Calculated properties

Si3GeS8 (I-42m, no. 121) by HSE06+D3(BJ) => mean electron mass 0.52 m_e
full-Heusler ZrFe2Si, neutral Zr vacancy, 32-atom supercell by PBEsol+SOC (remark: doubtful: the moment doesn't fit the electron count, so bands are partly filled on this k-mesh) => net spin moment of the cell 19.75 μB, largest spin moment on one atom 2.075 μB, largest orbital moment on one atom, in size 0.050 μB
LSO (Lu2SiO5) (P21/c, no. 14), Se incorporated on the Si sublattice, sublattice concentration 1/4 by HSE06 => calculated widest gap near the Fermi level 4.691 eV, calculated gap between filled and empty levels 4.691 eV; vs measured: undoped Lu2SiO5 (C2/c): optical gap 6.6 eV (8 K)
L12 Pd3Sn, Ir incorporated on the Pd sublattice, sublattice concentration 1/24 by WC => calculated gap between filled and empty levels 0.000 eV
cadmium cyanamide (CdCN2) (R-3m, no. 166), Mn incorporated on the Cd sublattice, sublattice concentration 1/13 by LDA => net spin moment of the cell 5.001 μB, largest spin moment on one atom 4.334 μB
Pt5AgSi (P4/mmm, no. 123) by PBEsol => density of states within about 0.4 eV of the Fermi level 0.726 states/eV per atom
BaTa2O6 (P-31m), (11-20) surface, 10.7 Å film by BLYP => ionization energy 6.73 eV
Ga2Al3PAs4 (Imm2, no. 44), neutral antisite Al on the As sublattice (site 2 of 4), 30-atom supercell by r²SCAN => mean outward shift of the defect site's first shell of neighbours 0.070 Å, largest shift of a host atom 0.132 Å
ilmenite-type sodium manganese trichloride, (10-11)-oriented surface, 5.4-Å-thick slab by r²SCAN (remark: doubtful: the result may have an error that comes from the set-up or the analysis) => largest spin moment on one atom 4.460 μB
Ba5Sr4Mg (P4/mmm, no. 123), (110)-oriented surface, 9.2-Å-thick slab by r²SCAN => calculated band gap 0.00 eV
PtAg2 (P2/m, no. 10), (100)-oriented surface, 13.8-Å-thick slab by HSE06 (remark: doubtful: it includes the strain energy of another functional's geometry) => surface energy 0.95 J/m2
TiTaMnIr (F-43m, no. 216), (110)-oriented surface, 8.7-Å-thick slab by PBEsol => surface energy 2.39 J/m2
Ir8Co (I4/mmm, no. 139) by MACE-MPA-0 (machine-learned potential) => lowest optical phonon at the zone centre (negative if imaginary) 108.4 cm⁻¹
monoclinic vanadium ditelluride by LDA (remark: doubtful: it includes the strain energy of another functional's geometry) => energy of formation -0.27 eV/atom
PtNi5 (P-3m1, no. 164) by r²SCAN => lattice constant a 2.574 Å, lattice constant c 12.21 Å, density 11.58 g/cm³, mean distance to the nearest neighbour 2.469 Å, shortest distance between two atoms 2.445 Å
germanium disulfide (GeS2) (I-42d, no. 122), Bi incorporated on the S sublattice, sublattice concentration 1/20 by AM05 (remark: doubtful: it includes the strain energy of another functional's geometry) => substitution energy 1.33 eV
CaAg2Ga2 (P4/nmm, no. 129), (100)-oriented surface, 8.6-Å-thick slab by r²SCAN (remark: doubtful) => density of states within about 0.2 eV of the Fermi level 0.494 states/eV per atom
KNaPH (P3m1, no. 156), (11-20)-oriented surface, 9.9-Å-thick slab by r²SCAN => ionization energy 3.09 eV
Ti3VCN3 (R3m, no. 160), (11-20)-oriented surface, 7.4-Å-thick slab by vdW-DF-C09 (remark: doubtful: it includes the strain energy of another functional's geometry) => surface energy 3.46 J/m2
ScSbSe2S (Pm, no. 6) by LDA (remark: doubtful: it includes the strain energy of another functional's geometry) => energy of mixing from ScSbSe3 and ScSbS3 in the P21/m structure 5.934 meV/atom
Co5Cu (P-6m2, no. 187), (11-20)-oriented surface, 4.9-Å-thick slab by HISS (remark: doubtful: the run may have ended in a false, metastable or unconverged electronic or spin state) => net moment 1.62 μB/atom
Pt2CoNiAl6 (Pm) by PET-OMat-S (machine-learned potential) => shear modulus (Hill average) 70.73 GPa, Young's modulus (Hill average) 181.7 GPa, highest zone-centre vibration of the computed cell 373.3 cm⁻¹, energy of mixing from PtNiAl3 and PtCoAl3 in the P21/m structure -3.858 meV/atom, Poisson's ratio (Hill average) 0.284, longitudinal speed of sound in a polycrystal 5.641 km/s
HfPdSb (Pnma), Cd substituting for Sb, 1 in 8 by HSE06 => substitution energy 1.11 eV
BaCa3Se4 (P4/mmm, no. 123) by MACE-MPA-0 (machine-learned potential) (remark: without LO-TO splitting) => top optical phonon 207 cm-1